Simulation summary

compound  space group  system  theory  remark  result  experimental value
L12 Fe3Au  -  -  WC  -  calculated band gap 0.00 eV  -
L12 TiPt3  Pm-3m  -  WC  doubtful  electronic DOS in a window of about ±0.2 eV centered on the Fermi energy 0.369 states/eV per atom  -
Na2Mn3O7 (sodium manganese oxide)  P-1  -  PBE+U  -  volume 12.0 Å^3/atom  volume = 11.43 Å³/atom (diffraction)
TaWNb2P4  Amm2  -  r2SCAN  -  ΔH_f -0.92 eV/atom  -
ScInN2 (scandium indium nitride)  C2/m  +0.75% shear strain between [001] and [010]  LDA  -  strain energy E_s 0.243 meV atom⁻¹; shear stress τ 0.890 GPa  -
RhCu  Cmmm  at 6 GPa  PBEsol  -  electronic DOS in a window of about ±0.2 eV centered on the Fermi energy 1.229 states/eV per atom; average Fermi velocity 3.541 10⁵ m/s  -
RuNiGe4 (ruthenium nickel germanide)  R-3m  -  r2SCAN  -  electronic DOS in a window of about ±0.2 eV centered on the Fermi energy 0.438 states/eV per atom  -
Y2GaAlN4 (yttrium gallium aluminum nitride)  P2/m  -  PBEsol  -  lowest zone-center optical phonon frequency (negative if imaginary) 51.21 cm^-1  -
HfZrTiSe6 (hafnium zirconium titanium selenide)  -  sheet, -1.2% biaxial strain in its plane  PBEsol  -  strain energy E_s 2.930 meV atom⁻¹; mean in-plane stress (σ_xx + σ_yy)/2 (negative in compression) -1.004 N/m  -
MnFeCo2Ni4  Pmm2  +1% uniaxial strain along [100]  MACE-MPA-0 (machine-learned potential)  -  strain energy E_s 0.486 meV atom⁻¹; uniaxial stress (tension positive) 1.403 GPa  -
Mg-Au-Ag compound Mg6AuAg  P4/mmm  -  PET-OMat-S (machine-learned potential)  -  lowest zone-center optical phonon frequency (negative if imaginary) 54.96 cm^-1  -
NbP (niobium phosphide)  P-6m2  -  PBE  -  ΔH_f -1.03 eV/atom  -
WMo6C7 (tungsten molybdenum carbide)  P-6m2  at 6 GPa  PBEsol  -  volume change -1.540 %  -
KLaTi2O6  Fm-3m  -  PBEsol  -  energy relative to the Amm2 ordering 54.71 meV atom⁻¹  -
fluorite-type nickel disilicide  -  -1% uniaxial strain along [001]  GFN1-xTB (tight binding)  -  strain energy E_s -0.110 meV atom⁻¹; uniaxial stress (tension positive) 0.143 GPa  -
anti-K2NiF4-type Ca4P2O  -  +2.25% shear strain between [001] and [110]  PBEsol  -  strain energy E_s 1.371 meV atom⁻¹; shear stress τ 0.920 GPa  -